Simulation summary

GFN1-xTB (tight binding) predicts that Sn₂GeSi [#156] has a volume per atom of 28.0 A^3/atom. DFT (PBEsol) gives WMoO₅ [#38] a volume per atom of 13.1 A^3/atom. DFT (PBEsol) predicts that TaMoCuAl5 [P4/mmm] (-3% biaxial strain in the (001) plane) has a volume per atom of 14.2 A^3/atom. PW91 gives matlockite-type LaOCl a volume per atom of 19.9 A^3/atom. When LaOCl (P4/nmm) is measured, the volume is 19.46 Å³/atom (diffraction). r2SCAN meta-GGA gives SnPbSi₂Ge₄ [#82] (under biaxial strain of -2% in the (001) plane) a volume per atom of 24.6 A^3/atom. DFT-LDA predicts that PdMoTe₄ [#164] has a volume per atom of 24.5 A^3/atom. DFT-LDA gives NiPtF6 [R-3] (+1.5% biaxial strain in the (0001) plane) a volume per atom of 11.2 A^3/atom. In the lab, unstrained NiPtF6 (R-3) shows a volume of 12.00 Å³/atom (diffraction). r²SCAN+D3(BJ) gives Fe2P-type BaCl₂ a volume per atom of 29.0 A^3/atom. In experiments on BaCl2 (Fm-3m), the volume is 32.95 Å³/atom (diffraction). PET-MAD-S 1.6 (machine-learned potential) predicts that HfVRe [Imma] (-1% uniaxial strain along [100]) has a volume per atom of 16.5 A^3/atom. DFT (PBEsol) gives Mg₃PtSe₂Te₂ [#47] a volume per atom of 22.3 A^3/atom. SCAN gives γ-Ge₃N₄ a volume per atom of 9.9 A^3/atom. DFT (PBE) predicts that Ba2MnMoO6 [I4/mmm] (remark: not the ground state) has a volume per atom of 13.8 A^3/atom. Measurements on Ba2MnMoO6 (Fm-3m) find a volume of 13.69 Å³/atom (diffraction). PW91 predicts that TaNb₃ [#223] has a volume per atom of 18.6 A^3/atom. DFT (PBEsol) gives TaNb₃O₈ [#10] a volume per atom of 11.7 A^3/atom. PET-OMat-S (machine-learned potential) gives Sn₂ScTaO₆ [#123] a volume per atom of 13.6 A^3/atom. PET-OMat-S (machine-learned potential) gives Mg₂Zn₂S₃Se [#1] (Cm chemical order, 50% hetero-pairs) a volume per atom of 22.5 A^3/atom.